Calculated properties

| compound | space group | functional | formation enthalpy [eV atom⁻¹] | lab value |
|---|---|---|---|---|
| LaPO4 | P21/c | r²SCAN | -3.30 | formation enthalpy -1912.5 kJ/mol (monoclinic, 298 K) |
| SnTe (tin telluride) | Pnma | r2SCAN+rVV10 | -0.28 | SnTe (Fm-3m): formation enthalpy -60.67 kJ/mol (298 K, mass spectrometry of the vapour) |
| Hf8PTe7Se32 | C2/m | vdW-DF-cx | -0.64 | - |
| inverse perovskite Eu3SnO | - | r²SCAN | -1.74 | - |